DFT results

## omega-Nb
PBE results
DOS near E_F (about ±0.2 eV): 0.994 states/eV per atom
⟨v_F⟩: 4.500 10⁵ m/s

## AlSb, +3% (001) biaxial strain, out-of-plane dimension fixed
SCAN results
calculated electronic band gap: 1.24 eV
observed: unstrained AlSb (zincblende, F-43m): band gap = 1.6 eV (0 K)

## orthorhombic TmNiB2 (space group Pnma)
PBE results
mean atomic volume: 11.4 A^3/atom

## wurtzite GaP (space group P63mc), +1.5% biaxial strain in the (0001) plane, other dimensions held
r2SCAN results
average distance from each atom to its closest neighbor: 2.381 Å
distance from gallium to the closest atom in its first coordination shell: 2.381 Å
distance from Ga to its farthest first-shell neighbor: 2.385 Å

## tetragonal ordered Sr0.5Ca0.5TiO3 (space group P4mm), +3.6% (001) biaxial strain, out-of-plane dimension fixed
PBEsol results
remark: doubtful
directionally averaged hole effective mass (harmonic mean): 1.478 m_e

## orthorhombic TaReMo2P4 (space group Pmm2), +2% (001) biaxial strain
PBE results
distance from P to its farthest first-shell neighbor: 2.530 Å
strain along the (001) plane normal: -1.844 %

## tetragonal AgCuSn (space group I4/mmm), ε_[110] = -1%, uniaxial
PBE results
DOS near E_F (about ±0.2 eV): 0.335 states/eV per atom
elastic strain energy: 0.469 meV atom⁻¹
σ (uniaxial, tension positive): -0.680 GPa

## SeS2 (space group C2), P1 order with 33% unlike pairs
HSEsol results
calculated electronic band gap: 2.12 eV

## FeAl (space group Pm-3m), -1.2% biaxial strain in the (001) plane
LDA results
mean atomic volume: 11.0 A^3/atom
observed: unstrained FeAl (Pm-3m): volume = 12.32 Å³/atom (diffraction)

## monoclinic SnReS4 (space group P2/m), P = 6 GPa
rev-vdW-DF2 results
remark: doubtful: the average over energy may be far from the value at the Fermi level itself, and can even change the other way
DOS near E_F (about ±0.2 eV): 0.566 states/eV per atom

## Mg2Ni (space group I4/mcm)
PBE results
volumetric mass density: 3.442 g/cm^3
average distance from each atom to its closest neighbor: 2.655 Å
unit cell dimension a: 6.229 Å
unit-cell parameter c: 5.336 Å
minimum distance from Ni to any other atom: 2.655 Å
observed: Mg2Ni (Mg2Ni type, P6222): density = 3.46 g/cm³

## tetragonal Pb2AlNbO6 (space group P4/mmm), +2% (001) biaxial strain, out-of-plane dimension fixed
PBE results
remark: without LO-TO splitting
highest Γ-point phonon frequency: 672 cm-1